First-principles data

We ran GGA-PBEsol on B2 NiTi (pressure: 8 GPa) (remark: doubtful: two programs disagree under PBEsol) and found that its n at 589 nm is 2.552. When W₅Mo₇ [P2/m] (biaxially strained by -2% in the (001) plane) is calculated with r²SCAN (remark: doubtful), the n at 589 nm is 3.856. We ran r²SCAN on IrRh₂Pt₁₂ [I4/m] (pressure: 20 GPa) (remark: doubtful) and found that its n at 589 nm is 2.102. We ran r²SCAN on MoIr [Pmma] (lattice fixed to that of NbIr) (remark: doubtful: two programs disagree under PBEsol) and found that its n at 589 nm is 4.622, its extinction coefficient κ (λ = 589 nm) is 4.541 and its extinction coefficient κ (λ = 193 nm) is 2.547. When Mn₂Au₅ [C2/m] (NSP calculation) is calculated with r²SCAN (remark: doubtful: two programs disagree under PBEsol), the n at 589 nm is 3.010 and the n at 193 nm is 1.311. When PdO2F5 [P1] (at 0.5 GPa) is calculated with r2SCAN+D3(BJ) (remark: doubtful), the n at 589 nm is 1.780 and the extinction coefficient κ (λ = 589 nm) is 0.717. We ran GGA-PBEsol on Mg₂MoSe₅ [Cmcm] (pressure: 15 GPa) (remark: doubtful) and found that its n at 589 nm is 2.628. In the lab, MoTe2 (2H, P63/mmc) at ambient pressure shows a refractive index of 3.3 (at 1550 nm, along c, spectroscopic ellipsometry). We ran DSH on MoTe₂ [P6̄m2] (pressure: 2 GPa) (remark: doubtful) and found that its n at 589 nm is 4.830. When HfZrGe₂O₈ [P4̄2m] is calculated with r²SCAN (remark: doubtful: two programs disagree under PBEsol), the n at 589 nm is 2.384. We ran GGA-PBEsol on Nb₃W₄Mo [P4/mmm] (remark: doubtful: two programs disagree under PBEsol) and found that its n at 589 nm is 3.439 and its extinction coefficient κ (λ = 589 nm) is 3.682. We ran GGA-PBEsol on Ti2NbMn3 [P4/mmm] (-2.25% uniaxial strain along [001]) (remark: doubtful: two programs disagree under PBEsol) and found that its n at 589 nm is 4.762 and its extinction coefficient κ (λ = 589 nm) is 4.179. When TiZrCN [P4mm] is calculated with r²SCAN, the n at 589 nm is 2.246, the n at 193 nm is 2.085 and the extinction coefficient κ (λ = 193 nm) is 1.937. When B2 TiIr (pressure: 8 GPa) is calculated with r²SCAN (remark: doubtful: two programs disagree under PBEsol), the n at 589 nm is 3.517 and the extinction coefficient κ (λ = 193 nm) is 2.740. When BiAlH6 [Fm-3m] is calculated with r²SCAN (remark: doubtful: two programs disagree under PBEsol), the n at 589 nm is 4.385 and the extinction coefficient κ (λ = 193 nm) is 1.159. When MgHf₄Co₅ [P4/mmm] is calculated with GGA-PBEsol (remark: doubtful: two programs disagree under PBEsol), the n at 589 nm is 3.396, the extinction coefficient κ (λ = 589 nm) is 3.022, the n at 193 nm is 1.439 and the extinction coefficient κ (λ = 193 nm) is 2.668. When Hf₂VPb [P4/mmm] is calculated with r²SCAN (remark: doubtful: two programs disagree under PBEsol), the n at 589 nm is 3.202 and the extinction coefficient κ (λ = 589 nm) is 2.588.